First-principles data

When ZrCl4 (P2/c, monoclinic) is calculated with PBE+D3(BJ), the lattice parameter a is 6.326 Å, the unit cell dimension b is 7.406 Å and the c-axis length is 6.208 Å. As measured, it has a = 6.361, b = 7.407, c = 6.256 Å (X-ray diffraction, on the paper's own axes).
We ran PBE+D3(BJ) on CdI2-type MgBr2 (P-3m1, trigonal) ((0001) biaxial strain, ε_∥ = -0.5%) and found that its lattice parameter a is 3.795 Å and its c-axis length is 6.300 Å. As measured, unstrained MgBr2 (CdI2 type, P-3m1) has a = 3.81, c = 6.26 Å.
We ran rev-vdW-DF2 on an antimony dopant on a tellurium site (next to 3 Mo) in MoVTe4 (P-6m2, hexagonal) (dopant: Sb, 25%) and found that its lattice parameter a is 3.513 Å, its c-axis length is 13.65 Å, its avg. dopant–NN distance (3 neighbors) is 2.797 Å and its atomic volume change ΔΩ/Ω_0 is -3.470 %.
We ran PBE on a platinum dopant on a gold site in NaAu2 (Fd-3m, cubic) (dopant: Pt, 6.25%) and found that its lattice parameter a is 7.951 Å, its avg. dopant–NN distance (6 neighbors) is 2.761 Å and its atomic volume change ΔΩ/Ω_0 is -0.828 %.